First-principles data

Compound, Space group, System, observed, Method, V/N [A^3/atom]
VZn3, Pm-3m, no spin, VZn3 (Pm-3m): volume = 14.24 Å³/atom (diffraction), r2SCAN, 14
Ge₂WO₅, "P1, triclinic", -, -, r2SCAN, 15
cadmium manganese oxide (Cd₂Mn₃O₈), "C2/m, monoclinic", -, volume = 11.22 Å³/atom (diffraction), r2SCAN, 11
ordered CuTe₀.₂S₀.₈, "P3̄m1, trigonal", -, -, HSE06+D3, 17
CuZn, P213, -, CuZn (Pm-3m): volume = 12.77 Å³/atom (diffraction), r2SCAN, 13
silver gold silicide (Ag₅Au₃Si₂), "P2₁/m, monoclinic", -, -, r2SCAN, 18
yttrium gallium oxide (YGa₃O₆), "Pna2₁, orthorhombic", -, -, r2SCAN, 11
magnesium vanadium oxide (Mg₅V₃O₈), "R3̄m, rhombohedral", -, -, r2SCAN+U, 10